Computed values

Q: What does DFT (r2SCAN) give for tellurium (Te) (space group P3₁21, No. 152) (applied [0001]–[11̄00] shear of +3%)?
A: The lowest optical-branch frequency at the BZ center (negative for an imaginary mode) is 80.47 cm^-1.

Q: What does hybrid DFT (HSE06) give for La2 Mn1 O4 (space group I4/mmm, No. 139)?
A: The average volume per atom is 14 Å³/atom.

Q: What does WC give for Li1 Rh1 Sn1 Zr1 (space group F4̄3m, No. 216)?
A: The electron effective mass is 2.70 mₑ.

Q: What does MS-PBEl give for Ge2 Hf1 Nb1 (space group Imm2, No. 44) (fixed HfMoGe₂ cell)?
A: The N(E) within ~0.2 eV of EF is 0.832 states/eV per atom and the average electron speed at the Fermi level is 2.354 10⁵ m/s.

Task: estimate the r2SCAN+rVV10 result for Fe1 Pt2 Sc1 (space group C2/m, No. 12).
Answer: N(E) within ~0.4 eV of EF 0.520 states/eV per atom, spin polarization near EF -72.82 % and largest on-site spin moment 3.002 Bohr magnetons

Q: What does PBEsol+SOC give for La1 Sc1 Zn2 (space group Fm3̄m, No. 225)?
A: The average electron speed at the Fermi level is 2.571 10⁵ m/s.

Task: estimate the hybrid DFT (HSE06) result for Ag1 Ga2 Ni2 (space group P3̄m1, No. 164).
Answer: calculated energy band gap 0.0 eV

Q: What does MACE-MPA-0 (machine-learned potential) give for La1 Mg1 (space group Cmcm, No. 63) (fixed LaIn cell) (remark: without LO-TO splitting)?
A: The maximum zone-center phonon frequency (no LO-TO splitting) is 241 cm^-1.

Q: What does DFT (PBEsol) give for Ag2 In1 Sn1 (space group Amm2, No. 38)?
A: The calculated energy band gap is 0.0 eV.

Task: estimate the DFT-LDA result for VIr (space group P21/m) (remark: doubtful).
Answer: average volume per atom 13 Å³/atom
When VIr (P4/mmm) is measured, the volume is 13.79 Å³/atom (diffraction).

Q: What does TM give for L12 VIr₃?
A: The N(E) within ~0.2 eV of EF is 0.519 states/eV per atom and the average electron speed at the Fermi level is 4.865 10⁵ m/s.

Q: What does PET-OMat-S (machine-learned potential) give for Sc6RuP2 (space group P-62m)?
A: The ΔHf is -0.8 eV atom⁻¹.

Task: estimate the DFT (PBEsol) result for La1 O2 Rb1 (space group R3̄m, No. 166).
Answer: lowest optical-branch frequency at the BZ center (negative for an imaginary mode) 62.18 cm^-1, directionally averaged lattice thermal conductivity κL at 300 K 4.516 W/(m·K), κph(300 K) perpendicular to the c axis 5.614 W/(m·K), lattice contribution to the c-axis thermal conductivity at 300 K 2.320 W/(m·K) and directionally averaged lattice thermal conductivity at 300 K without isotope scattering 4.536 W/(m·K)

Task: estimate the hybrid DFT (HSE06) result for Ag2 C6 Cu1 K3 (space group C2/m, No. 12).
Answer: calculated energy band gap 3.2 eV

Task: estimate the PET-OMat-S (machine-learned potential) result for BaMg2Au2 (space group I4/mmm).
Answer: K0 43 GPa

Task: estimate the non-SCC DFTB (tight binding) result for C3 Si5 (space group R3m, No. 160) (+2% uniaxial deformation along [0001], cell otherwise fixed) (remark: doubtful: it relaxed to a cell whose proportions differ from the given one's by over 8%; without LO-TO splitting).
Answer: maximum zone-center phonon frequency (no LO-TO splitting) 991 cm^-1